{"compound": "hexagonal Lu2In", "space_group": "P63/mmc, no. 194", "system": "fixed Y2In cell", "method": "HSE06 hybrid DFT", "remark": "without LO-TO splitting", "ω_max(Γ) [cm^-1]": 127}
{"compound": "orthorhombic TiAgAl", "space_group": "Immm, no. 71", "method": "HSE06 hybrid DFT", "remark": "doubtful: it includes the strain energy of another functional's geometry", "formation energy from the elements [eV/atom]": -0.13}
{"compound": "tetragonal BaMg2H6", "space_group": "P4/mmm, no. 123", "method": "PET-OMAD-S (machine-learned potential)", "bulk modulus B [GPa]": 41}
{"compound": "cubic ScZn4Al", "space_group": "F-43m, no. 216", "method": "OFR2", "mean atomic volume [Å^3/atom]": 15.6}
{"compound": "MnAgZnIn", "space_group": "P4mm", "system": "-2.25% uniaxial strain along [110]", "method": "r2SCAN meta-GGA", "remark": "without LO-TO splitting", "ω_max(Γ) [cm^-1]": 198}
{"compound": "tetragonal ordered Mg0.5Hg0.5S", "space_group": "I41/amd, no. 141", "method": "DFT-LDA", "mean atomic volume [Å^3/atom]": 18.8}
{"compound": "tetragonal HgCN2", "space_group": "I-42d, no. 122", "method": "DFT (PBEsol)", "lowest ω_opt(Γ) (< 0 if imaginary) [cm^-1]": 18.58, "average high-frequency dielectric constant": 4.690, "directionally averaged long-wavelength refractive index": 2.166, "optical birefringence (extraordinary minus ordinary)": 0.832}
{"compound": "tetragonal AgInSn2", "space_group": "P4/mmm, no. 123", "method": "HISS", "D(E) averaged from about 0.2 eV below to about 0.2 eV above EF [states/eV per atom]": 0.329, "Fermi velocity averaged over the Fermi surface [10⁵ m/s]": 10.88, "modulus of rigidity (Hill average) [GPa]": 9.31, "polycrystalline Young's modulus (Hill) [GPa]": 26.30, "c11 [GPa]": 70.55, "c12 [GPa]": 41.01}
{"compound": "trigonal SrRu2O6", "space_group": "P-31m, no. 162", "system": "shear strain of +2.25% between the [1-100] and [0001] directions", "observed": "unstrained SrRu2O6 (P-31m): band gap = 0.4 eV (single crystal, 10 K, Ru L3 RIXS)", "method": "mBJ", "calculated band gap Eg [eV]": 0.00}
{"compound": "In2Se", "space_group": "P-3m1", "system": "-1.5% biaxial strain in the (11-20) plane", "method": "TM", "D(E) averaged from about 0.2 eV below to about 0.2 eV above EF [states/eV per atom]": 0.329, "Fermi velocity averaged over the Fermi surface [10⁵ m/s]": 9.510}
{"compound": "monoclinic La3AsPSe", "space_group": "C2/c, no. 15", "method": "r²SCAN+SOC", "formation energy from the elements [eV/atom]": -2.04}
{"compound": "trigonal Mg2Zn4S5Te", "space_group": "P3, no. 143", "method": "HSE06 hybrid DFT", "formation energy from the elements [eV/atom]": -1.09}
{"compound": "monoclinic Mg2Ge2PBi3", "space_group": "C2, no. 5", "method": "r2SCAN meta-GGA", "mean interatomic distance between bismuth and its 4 nearest neighbouring atoms [angstrom]": 2.822}
{"compound": "β-GaS", "space_group": "P63/mmc", "system": "started as P63/mmc", "method": "DFT-LDA", "E − E(R-3m) [meV/atom]": -5.18}
{"compound": "orthorhombic NbTaW2Si2", "space_group": "Fmm2, no. 42", "method": "OFR2", "formation energy from the elements [eV/atom]": -0.34}
{"compound": "hexagonal Hf3NbC2N2", "space_group": "P-6m2, no. 187", "method": "DFT (PBEsol)", "remark": "without LO-TO splitting", "ω_max(Γ) [cm^-1]": 721}